Compound	Symmetry	System	Functional	Result	expt.
AuAlGa	F4̄3m, cubic	1:1 superlattice	DFT-PBEsol	enthalpy of formation -0.35 eV/atom	-
galena (PbS)	-	-	DFT-PBE	cell volume per atom 27.0 Å³ per atom	volume 25.98 Å³/atom (200 K, diffraction)
TaGe₃	I4/mmm, tetragonal	-	DFT (r2SCAN)	DOS near EF (about ±0.2 eV) 0.644 states/eV per atom; mean Fermi speed 5.954 10⁵ m/s	-
In2AlN3	P-3m1	-	PET-OMAD-S+D3(BJ) (machine-learned potential)	mean κ_lat (T = 300 K) 9.613 W/m-K; phonon thermal conductivity perpendicular to the c-axis at room temperature 9.526 W/m-K; phonon thermal conductivity along the c-axis at room temperature 9.787 W/m-K; lattice thermal conductivity (κxx + κyy + κzz)/3 at room temperature with one isotope per element 9.621 W/m-K	-